How well do first-principles methods describe Nb2P5 (Pnma)?

### Band gap
| source | value | notes |
|---|---|---|
| r2SCAN | 0.00 eV | calculated |
| PBE | 0.00 eV | calculated |
| measured | 0 eV | a metal, no gap |